First-principles data

TiTa2V3N6 (P3m1) was studied in WC, where its calculated band gap equals 0.00 eV.

Within HSE06, tetragonal TiSnO₄ (titanium tin oxide) (I4̄m2) is found to have a calculated band gap of 3.93 eV.

Within HSE06, monoclinic lutetium orthoniobate (C2/m) (on the lattice of GaNbO4) is found to have a calculated band gap of 5.16 eV.

cubic AgIn₂ intermetallic (Fm3̄m) was studied in r²SCAN+rVV10, where its calculated band gap equals 0.00 eV. Measurements on AgIn2 (C16, I4/mcm) find a band gap of 0 eV (a metal, no gap).

CoB (Cmcm) (+2.25% shear strain between [010] and [100]) was studied in PBEsol, where its calculated band gap equals 0.00 eV. Experiment gives unstrained CoB (Pnma) a band gap of 0 eV (a metal, no gap).

orthorhombic Mg₂Zn₂STe₃ (Pmm2) was studied in TPSS, where its calculated band gap equals 1.30 eV.

AgZn2AlS4 (I-42m) was studied in HSE06, where its calculated band gap equals 3.09 eV.

Within HISS, cubic ZrFe₄Au intermetallic (F4̄3m) (-1.5% biaxial strain in the (001) plane, other dimensions held) is found to have a calculated band gap of 0.00 eV.

Within r²SCAN+D3(BJ)-ATM, Hg4SeTe3 (I-42m) is found to have a calculated band gap of 0.00 eV.

Within PBE0, hexagonal CsAcSe₂ (cesium actinium selenide) (P6₃/mmc) (+1.6% biaxial strain in the (11-20) plane) is found to have a calculated band gap of 3.96 eV.

Within DD-RSH-CAM, trigonal MgHg₂Zn₃Te₆ (magnesium mercury zinc telluride) (P3m1) (-1.2% uniaxial strain along [0001]) is found to have a calculated band gap of 1.41 eV.

rhombohedral InGa₃Al₄P₈ (indium gallium aluminum phosphide) (R3m) was studied in BLYP, where its calculated band gap equals 1.39 eV.

Within SCAN+rVV10, tetragonal CuPt₃ intermetallic (P4/mmm) is found to have a calculated band gap of 0.00 eV.

NaCl-type magnesium selenide (-1.5% uniaxial strain along [111]) was studied in PBE0-1/3, where its calculated band gap equals 3.81 eV. Experimentally, unstrained MgSe (zincblende, F-43m) has a band gap of 4.0 eV.

Within HSE06, Ba2AlNbO6 (Fm-3m) is found to have a calculated band gap of 4.46 eV.

Within AM05, monoclinic Ba₂SrIn₂O₆ (barium strontium indium oxide) (C2/m) is found to have a calculated band gap of 1.67 eV.

Within DD-RSH-CAM, tetragonal Cs₄TlI₄Cl (I4) is found to have a calculated band gap of 6.13 eV.

aluminium arsenide (-1% biaxial strain in the (111) plane) was studied in HSE06, where its calculated band gap equals 2.15 eV. Experimentally, unstrained AlAs (zinc blende, F-43m) has a band gap of 2.1 eV (photoresponse of surface barrier contact).

Within evGW0@r²SCAN, tetragonal NaLiAg₂HfS₄ (P4̄2m) (-2% biaxial strain in the (001) plane) is found to have a calculated band gap of 3.08 eV.

Within evGW0@r²SCAN, double perovskite MgLa₂GeO₆ is found to have a calculated band gap of 7.82 eV.

tetragonal Fr₅CuO₂Se (P4/mmm) was studied in N12-SX, where its calculated band gap equals 1.56 eV.

Within TASK, triclinic Mg₂PbGePAs₃ (P1) is found to have a calculated band gap of 1.19 eV.

Within HSEsol, tetragonal ScCu₂NiB (scandium copper nickel boride) (P4/mmm) is found to have a calculated band gap of 0.00 eV.

Within HSE06, hexagonal SrRu₂Ga₃ intermetallic (P6/mmm) is found to have a calculated band gap of 0.00 eV.

Within HSE06+D3(BJ), monoclinic InSbS₃ (C2/m) (+1% biaxial strain in the (100) plane) is found to have a calculated band gap of 1.65 eV.

trigonal Ge₄S₃SeTe₄ (P3m1) was studied in r²SCAN+rVV10, where its calculated band gap equals 0.00 eV.

Within HSE06, rhombohedral MgCu₂S₂ (magnesium copper sulfide) (R3̄m) (on the lattice of MgCu2Se2) is found to have a calculated band gap of 1.35 eV.

Within LDA, tetragonal V₃Cr₅ intermetallic (P4/mmm) is found to have a calculated band gap of 0.00 eV.

HfSiC2 (Pmc21) (-3.6% biaxial strain in the (001) plane) was studied in HSE06, where its calculated band gap equals 1.04 eV.

tetragonal Sc₃Cu₂ intermetallic (I4/mmm) (at 4 GPa) was studied in HSEsol, where its calculated band gap equals 0.00 eV.

CuAu-type copper indium disulfide (+1% biaxial strain in the (001) plane) was studied in HSE06, where its calculated band gap equals 1.13 eV. In experiments on unstrained CuInS2 (chalcopyrite), the band gap is 1.5 eV (direct, rounded value).

GeSbSe3 (R-3) (+1% uniaxial strain along [1-100], other dimensions held) was studied in sX-LDA, where its calculated band gap equals 0.36 eV.